First-principles data

- CoAu3In3Sn [Pmm2], spins alternating (010) planes: GGA-PBEsol ρ_calc 11.90 g/cm3, ⟨d_NN⟩ 2.719 Å
- Ru4IrPdGe2 [P-4m2, tetragonal], on the lattice of Fe4IrPdGe2: mBEEF density of states within about 0.2 eV of the Fermi energy 0.521 states/eV per atom
- Heusler Co2MnGa [Fm-3m, cubic]: DFT-LDA magnetic moment per atom 1.0 Bohr magnetons per atom; vs measured: saturation moment per atom 1.012 μB (L21 full Heusler (Cu2MnAl type), magnetometry)
- ordered Mg0.5Zn0.5S [P-4m2, tetragonal], +1.5% biaxial strain in the (001) plane: evGW0@PBEsol calculated energy gap 4.1 eV
- CaSb2RuO6 [R3, rhombohedral], -1.5% uniaxial strain along [0001]: HSE magnetic moment per atom 0.2 Bohr magnetons per atom
- RbSbV2O6 [I-42m, tetragonal], at 3 GPa: GGA-PBEsol calculated energy gap 0.0 eV
- Au2CuPbTe4 [I-42m, tetragonal]: vdW-DF2 density of states within about 0.2 eV of the Fermi energy 0.574 states/eV per atom
- KCdCO3Cl [P-6m2, hexagonal]: SevenNet-l3i5+D3(BJ) (machine-learned potential) elastic constant C44 13.10 GPa, isotropic Poisson ratio (VRH) 0.339, longitudinal wave speed c_L in a polycrystal 4.496 km s⁻¹, shear sound speed (polycrystalline) 2.220 km s⁻¹, Debye temperature (elastic) 290.8 K